LaIrP (P63/mmc) / r2SCAN / ρ: 9.619 g/cc / mean nearest-neighbour (NN) spacing: 2.642 angstrom / length of lattice vector a: 4.096 angstrom / lattice constant c: 8.603 angstrom / average distance from the Ir site to its 3 nearest neighbors: 2.365 angstrom
SnAlSeS (Ima2) / r2SCAN / ρ: 4.236 g/cc / mean nearest-neighbour (NN) spacing: 2.489 angstrom / length of lattice vector a: 6.149 angstrom / unit cell dimension b: 8.117 angstrom / lattice constant c: 8.064 angstrom / average distance from S to its 2 nearest neighbors: 2.268 angstrom
MoV (P4/nmm), 2:2 superlattice / r2SCAN / ρ: 8.503 g/cc / mean nearest-neighbour (NN) spacing: 2.637 angstrom / length of lattice vector a: 3.063 angstrom / lattice constant c: 6.115 angstrom / average distance from Mo to its 8 nearest neighbors: 2.666 angstrom / average distance from V to its 8 nearest neighbors: 2.637 angstrom
ZrVBi (I4/mmm) / r2SCAN / ρ: 8.901 g/cc / mean nearest-neighbour (NN) spacing: 2.852 angstrom / length of lattice vector a: 4.362 angstrom / lattice constant c: 13.77 angstrom / average distance from the Bi site to its 9 nearest neighbors: 3.017 angstrom
CuMg2AlTe4 (I-42m) / r2SCAN / ρ: 4.421 g/cc / mean nearest-neighbour (NN) spacing: 2.666 angstrom / length of lattice vector a: 6.230 angstrom / lattice constant c: 12.57 angstrom / average distance from Mg to its 4 nearest neighbors: 2.781 angstrom
Au3Zn (Pm-3m) / r2SCAN / ρ: 16.35 g/cc / mean nearest-neighbour (NN) spacing: 2.867 angstrom / length of lattice vector a: 4.055 angstrom / average distance from the Zn site to its 12 nearest neighbors: 2.867 angstrom
scheelite-type YVO4 (I41/a) / r2SCAN / ρ: 4.770 g/cc / mean nearest-neighbour (NN) spacing: 1.832 angstrom / length of lattice vector a: 5.034 angstrom / lattice constant c: 11.20 angstrom / average distance from V to its 4 nearest neighbors: 1.727 angstrom [experimental value: a = 5.04, c = 11.24 Å (powder, X-ray diffraction); YVO4 (I41/amd): density 4.22 g/cm³ (298 K)]
Au3Ti (P4/mmm) / r2SCAN / ρ: 15.41 g/cc / mean nearest-neighbour (NN) spacing: 2.835 angstrom / length of lattice vector a: 2.957 angstrom / lattice constant c: 7.867 angstrom / average distance from the Ti site to its 12 nearest neighbors: 2.851 angstrom
ordered Al0.25Ga0.75P0.75As0.25 (R3m) / r2SCAN / ρ: 4.010 g/cc / mean nearest-neighbour (NN) spacing: 2.372 angstrom / length of lattice vector a: 3.896 angstrom / lattice constant c: 38.19 angstrom / average distance from the Al site to its 4 nearest neighbors: 2.400 angstrom
Ta2HfSnS8 (P2/m) / rVV10 / ρ: 5.765 g/cc / mean nearest-neighbour (NN) spacing: 2.517 angstrom / length of lattice vector a: 6.366 angstrom / unit cell dimension b: 3.563 angstrom / lattice constant c: 11.63 angstrom / β angle of the conventional unit cell: 90.64 °
MgLaCuAu (R3m) / r2SCAN / ρ: 7.885 g/cc / mean nearest-neighbour (NN) spacing: 2.795 angstrom / length of lattice vector a: 4.637 angstrom / lattice constant c: 14.38 angstrom / average distance from the Cu site to its 10 nearest neighbors: 2.969 angstrom
Ag2KPO4 (I-42m) / HSE06 / ρ: 4.909 g/cc / mean nearest-neighbour (NN) spacing: 1.925 angstrom / length of lattice vector a: 5.786 angstrom / lattice constant c: 7.068 angstrom / average distance from the O site to its first coordination shell: 1.549 angstrom
VCsI6 (C2/m) / PBEsol / ρ: 4.828 g/cc / mean nearest-neighbour (NN) spacing: 2.827 angstrom / length of lattice vector a: 11.67 angstrom / unit cell dimension b: 7.125 angstrom / lattice constant c: 9.671 angstrom / β angle of the conventional unit cell: 126.0 °
Ba2GaVO6 (Fm-3m) / r2SCAN / ρ: 6.644 g/cc / mean nearest-neighbour (NN) spacing: 2.098 angstrom / length of lattice vector a: 7.890 angstrom / average distance from the V site to its 6 nearest neighbors: 1.909 angstrom
AgCu (I41/amd) / r2SCAN / ρ: 9.861 g/cc / mean nearest-neighbour (NN) spacing: 2.707 angstrom / length of lattice vector a: 3.828 angstrom / lattice constant c: 7.878 angstrom / average distance from the Ag site to its 12 nearest neighbors: 2.733 angstrom [experimental value: AgCu (amorphous): density 9.75 g/cm³ (metallic glass)]
CsCl-type ZnLu / r2SCAN / ρ: 9.635 g/cc / mean nearest-neighbour (NN) spacing: 2.996 angstrom / length of lattice vector a: 3.460 angstrom / average distance from the Lu site to its 8 nearest neighbors: 2.996 angstrom [experimental value: a = 3.491 Å (diffraction)]
Li2CsAsBr6 (R-3) / r2SCAN / ρ: 3.377 g/cc / mean nearest-neighbour (NN) spacing: 2.771 angstrom / length of lattice vector a: 6.783 angstrom / lattice constant c: 25.96 angstrom / average distance from the As site to its 6 nearest neighbors: 2.663 angstrom
Mg2Zn2SO3 (Cm) / r2SCAN / ρ: 3.951 g/cc / mean nearest-neighbour (NN) spacing: 2.014 angstrom / length of lattice vector a: 11.27 angstrom / unit cell dimension b: 3.421 angstrom / lattice constant c: 5.773 angstrom / β angle of the conventional unit cell: 101.6 °
HfGe (Pnma) / r2SCAN / ρ: 11.48 g/cc / mean nearest-neighbour (NN) spacing: 2.682 angstrom / length of lattice vector a: 6.957 angstrom / unit cell dimension b: 3.920 angstrom / lattice constant c: 5.327 angstrom / average distance from Ge to its 9 nearest neighbors: 2.769 angstrom [experimental value: a = 7.066 Å (polycrystal, powder X-ray diffraction, on the paper's own axes)]
Cs2RbKClF3 (Pm) / r2SCAN / ρ: 3.630 g/cc / mean nearest-neighbour (NN) spacing: 2.833 angstrom / length of lattice vector a: 7.353 angstrom / unit cell dimension b: 4.266 angstrom / lattice constant c: 7.408 angstrom / β angle of the conventional unit cell: 108.1 °
Pb2ZnBeAs4 (I-4) / r2SCAN / ρ: 6.560 g/cc / mean nearest-neighbour (NN) spacing: 2.411 angstrom / length of lattice vector a: 5.817 angstrom / lattice constant c: 11.80 angstrom / average distance from Pb to its 4 nearest neighbors: 2.720 angstrom
Ga5IrTa3 (P-62m) / r2SCAN / ρ: 12.71 g/cc / mean nearest-neighbour (NN) spacing: 2.554 angstrom / length of lattice vector a: 6.548 angstrom / lattice constant c: 3.813 angstrom / average distance from the Ta site to its 15 nearest neighbors: 3.020 angstrom
C40 tantalum digermanide / PBEsol / ρ: 11.42 g/cc / mean nearest-neighbour (NN) spacing: 2.652 angstrom / length of lattice vector a: 4.942 angstrom / lattice constant c: 6.730 angstrom / average distance from the Ge site to its 14 nearest neighbors: 2.935 angstrom [experimental value: density 11.392 g/cm³ (CrSi2 type, X-ray density), a = 4.958, c = 6.751 Å (CrSi2 type)]
CuLi4AsBrCl (Imm2) / HSE06 / ρ: 2.610 g/cc / mean nearest-neighbour (NN) spacing: 2.439 angstrom / length of lattice vector a: 4.296 angstrom / unit cell dimension b: 6.199 angstrom / lattice constant c: 13.45 angstrom / average distance from the As site to its 6 nearest neighbors: 2.390 angstrom
Cu2RbSc3O6 (C2/m) / HSE06 / ρ: 4.334 g/cc / mean nearest-neighbour (NN) spacing: 1.977 angstrom / length of lattice vector a: 5.709 angstrom / unit cell dimension b: 9.633 angstrom / lattice constant c: 6.374 angstrom / β angle of the conventional unit cell: 104.2 °
KGeP (R3m) / r2SCAN / ρ: 3.132 g/cc / mean nearest-neighbour (NN) spacing: 2.718 angstrom / length of lattice vector a: 3.734 angstrom / lattice constant c: 18.80 angstrom / average distance from the K site to its 14 nearest neighbors: 3.565 angstrom
RuPSe (P21/c) / r2SCAN / ρ: 7.119 g/cc / mean nearest-neighbour (NN) spacing: 2.392 angstrom / length of lattice vector a: 5.935 angstrom / unit cell dimension b: 5.948 angstrom / lattice constant c: 6.015 angstrom / β angle of the conventional unit cell: 112.0 ° [experimental value: density 7.14 g/cm³ (arsenopyrite type, 298 K, X-ray density)]
Fe3PtCo2 (Cmmm) / PBEsol / ρ: 11.34 g/cc / mean nearest-neighbour (NN) spacing: 2.494 angstrom / length of lattice vector a: 3.645 angstrom / unit cell dimension b: 10.83 angstrom / lattice constant c: 3.565 angstrom / average distance from the Co site to its 12 nearest neighbors: 2.539 angstrom
Al7Ag (C2/m) / r2SCAN / ρ: 3.813 g/cc / mean nearest-neighbour (NN) spacing: 2.818 angstrom / length of lattice vector a: 9.849 angstrom / unit cell dimension b: 5.679 angstrom / lattice constant c: 4.891 angstrom / β angle of the conventional unit cell: 109.2 °
NiRhHg3Mg (C2/m) / PBEsol / ρ: 11.13 g/cc / mean nearest-neighbour (NN) spacing: 2.644 angstrom / length of lattice vector a: 5.772 angstrom / unit cell dimension b: 9.072 angstrom / lattice constant c: 5.245 angstrom / β angle of the conventional unit cell: 121.2 °
Hg5CdSe3Te3 (P3m1) / PBEsol / ρ: 7.598 g/cc / mean nearest-neighbour (NN) spacing: 2.706 angstrom / length of lattice vector a: 4.465 angstrom / lattice constant c: 21.96 angstrom / average distance from the Hg site to its 4 nearest neighbors: 2.731 angstrom
NbTe2 (R3m) / r2SCAN+rVV10 / ρ: 7.109 g/cc / mean nearest-neighbour (NN) spacing: 2.799 angstrom / length of lattice vector a: 3.690 angstrom / lattice constant c: 20.69 angstrom / average distance from the Nb site to its 6 nearest neighbors: 2.800 angstrom [experimental value: NbTe2 (C2/m): density 7.6 g/cm³]